We ran revPBE on a neutral F interstitial in GaIn3O6 (R3) (40 atoms per supercell, pure elements as reference) (remark: doubtful: it includes the strain energy of another functional's geometry) and found that its defect formation energy is 1.47 eV. We ran DFT-PBEsol on P at the O position in NaNO2 (Imm2) (on 1 of 16 sublattice sites) and found that its net spin moment of the cell is 0.909 μB and its largest spin moment on one atom is 0.099 μB. As measured, LiGaS2 (Pna21) has a band gap of 3.93 eV (300 K, optical absorption). When LiGaS2 (R3m) is calculated with DFT-PBE, the calculated smallest direct gap is 1.633 eV. We ran DFT-PBEsol on Ru2CoCu (Pmmm) (remark: doubtful) and found that its bulk modulus is 277 GPa. When Si at the N position (site 2 of 4) in In2Ga2N2AsP (Pm) (on 1 of 6 sublattice sites) is calculated with DFT-PBE, the calculated gap between filled and empty levels is 0.000 eV. In experiments on H2CdO2 (P-3m1), the band gap is 4.45 eV (nanostructure, 40 nm, optical absorption). We ran HSE06@PBE on brucite-type H2CdO2 and found that its calculated band gap is 3.23 eV. We ran DFT-PBEsol on the (100) surface of WP (I4_1md) (9.6 Å slab) and found that its mean distance to the nearest neighbour is 2.400 Å, its distance between the film's outermost nuclei is 8.385 Å and its shortest distance between two atoms is 2.254 Å. When GeHfN2O (Cm) is calculated with MACE-MPA-0+D3(BJ) (machine-learned potential), the volume is 15.4 Å³ per atom. We ran MACE-MPA-0 (machine-learned potential) on a neutral O vacancy (site 2 of 2) in Mg2SnGeO6 (R3) (40 atoms per supercell, pure elements as reference) and found that its defect formation energy is 4.89 eV. We ran DFT-PBE on the (100) surface of Ni5Ag2 (C2/m) (15.3 Å slab) and found that its net moment is 0.40 μB per atom. We ran PET-OMat-S (machine-learned potential) on a neutral Ni interstitial in LaNiSi (I41md) (30-atom cell, from the pure elements) and found that its defect formation energy is 0.06 eV. We ran DFT (LDA) on Mg3Lu (Pm-3m) and found that its calculated band gap is 0.00 eV.